Simulation summary

HSE06 run on Li5Nd4LuSe2S8 [R-3m] (remark: 4f levels left out) finished: calculated E_gap = 2.19 eV
r2SCAN run on Tl2MgO4 [Fd-3m] finished: volume = 14.0 Å³/atom
PBE run on TbCu4Au [F-43m] finished: E_form = -0.35 eV atom⁻¹
r2SCAN+U run on MnCr2O6 [P-1] finished: E_form = -1.96 eV atom⁻¹
HSE06 run on CsLuS2 [P63/mmc] finished: calculated smallest direct band-gap energy E_g,dir = 3.90 eV
HSE06 run on TlGeI3 [Pnma] finished: calculated E_gap = 2.47 eV
r2SCAN+D4 run on GaN2Cl3 [P63mc] finished: calculated smallest direct band-gap energy E_g,dir = 4.91 eV
PBE run on GdTa3O9 [P321] finished: E_form = -2.97 eV atom⁻¹
r2SCAN run on BaIr3Sn4 [P4/mmm] finished: ρ_calc = 10.93 g cm⁻³, energy relative to competing phases = 76 meV atom⁻¹, cohesive energy (E_coh) = 4.92 eV atom⁻¹, D(E_F) = 0.61 per eV per atom
r2SCAN run on Mn5Ni3As4 [Pm] finished: volume = 14.3 Å³/atom
r2SCAN+rVV10 run on CuTe2Cl [P21/c] finished: E_form = -0.37 eV atom⁻¹
PBE run on La9Mn2I8 [P-3m1] finished: volume = 31.6 Å³/atom
r2SCAN run on CsBS2 [I4/mcm], ISPIN = 1 finished: volume = 33.5 Å³/atom
r2SCAN+rVV10 run on K3As [Fm-3m] finished: E_form = -0.45 eV atom⁻¹; vs experimental value: K3As (P63/mmc): formation enthalpy -0.48 eV/atom (298 K, thermochemical tables)
r2SCAN run on YScGe [Pnma] finished: maximum local magnetic moment = 0.56 μ_B, saturation magnetization = 0.31 T, magnitude of the spin polarisation P at the Fermi energy = 4 %, ferromagnetic stabilization energy relative to the lowest competing magnetic order = 37 meV per magnetic atom
r2SCAN run on KLi2F3 [Cmc21] finished: E_form = -3.07 eV atom⁻¹
r2SCAN+U run on RbFe2V2O8 [P-1] finished: E_form = -2.14 eV atom⁻¹
HSE06 run on rhombohedral LaOF [R-3m] finished: calculated E_gap = 5.86 eV
r2SCAN+rVV10 run on PbCdSe2 [P3m1], no spin finished: volume = 29.4 Å³/atom
r2SCAN run on RbAgPd2F6 [R32] finished: maximum local magnetic moment = 1.25 μ_B, saturation magnetization = 0.00 T, ferromagnetic stabilization energy relative to the lowest competing magnetic order = -278 meV per magnetic atom
r2SCAN run on KNi2TeSe [I4mm] (remark: the magnetic order is undecided) finished: net magnetization = 0.36 μB/atom
HSE06 run on TiPtSi [F-43m] finished: calculated E_gap = 1.68 eV
r2SCAN+U run on Ba2CoO4 [C2/m] finished: ρ_calc = 5.52 g cm⁻³
r2SCAN run on Hf3Mo2Si3 [P63/mcm] finished: bulk modulus B = 186 GPa
r2SCAN run on chalcopyrite ZnSnAs2 [I-42d] finished: calculated E_gap = 0.33 eV; vs experimental value: band gap 0.73 eV
PBE run on Be4B [P4/nmm] finished: ρ_calc = 1.98 g cm⁻³, energy relative to competing phases = -17 meV atom⁻¹, cohesive energy (E_coh) = 4.25 eV atom⁻¹, D(E_F) = 0.09 per eV per atom; vs experimental value: density 1.94 g/cm³ (tetragonal, theoretical density)
r2SCAN+U run on K2MnCl5 [P4/mmm] finished: maximum local magnetic moment = 3.76 μ_B, saturation magnetization = 0.00 T, ferromagnetic stabilization energy relative to the lowest competing magnetic order = -59 meV per magnetic atom
HSE06 run on Os4GeSi3 [R3] finished: calculated smallest direct band-gap energy E_g,dir = 1.14 eV
r2SCAN run on CoZnGe [Cmce] finished: ρ_calc = 7.57 g cm⁻³, cohesive energy (E_coh) = 3.18 eV atom⁻¹, D(E_F) = 0.797 per eV per atom
r2SCAN run on EuAu4Si2 [Cmmm] finished: volume = 18.9 Å³/atom
r2SCAN run on tetragonal Mn2PtSn [I-4m2] finished: net magnetization = 0.01 μB/atom
r2SCAN+U run on LiMnVO4 [Cmcm] finished: ρ_calc = 3.71 g cm⁻³, energy relative to competing phases = -5 meV atom⁻¹